Computed values

In the lab, unstrained AgInSe2 (I-42d) shows a volume of 27.00 Å³/atom (diffraction).
Q: What does DFT-PBEsol give for chalcopyrite silver indium selenide [#122] (uniaxial [001] strain of +2.4%)?
A: The volume is 27 Å³/atom.

Q: What does DFT (r2SCAN) give for BaCa<sub>2</sub>InO<sub>4</sub>F [#140]?
A: The volume is 15 Å³/atom.

Task: estimate the DFT (r2SCAN) result for CaNa<sub>2</sub>Se<sub>2</sub> [#164].
Answer: volume 26 Å³/atom

In experiments on MnF2 (P42/mnm), the volume is 13.11 Å³/atom (diffraction).
Q: What does SevenNet-0 (machine-learned potential) give for rutile manganese(II) fluoride [#136]?
A: The volume is 14 Å³/atom.

Task: estimate the DFT (r2SCAN) result for half-Heusler YNiBi [F-43m] (+2% biaxial strain in the (001) plane).
Answer: volume 23 Å³/atom

Task: estimate the hybrid DFT (HSE06) result for Cu4Ge [P4/nbm].
Answer: volume 14 Å³/atom

Q: What does PET-MAD-S 1.6 (machine-learned potential) give for Ag<sub>2</sub>CuIn [#156] (external pressure of 12 GPa)?
A: The volume is 16 Å³/atom.

Experiment gives InTe (Fm-3m) a volume of 29.22 Å³/atom (diffraction).
Task: estimate the hybrid DFT (HSE06) result for B2 indium monotelluride.
Answer: volume 28 Å³/atom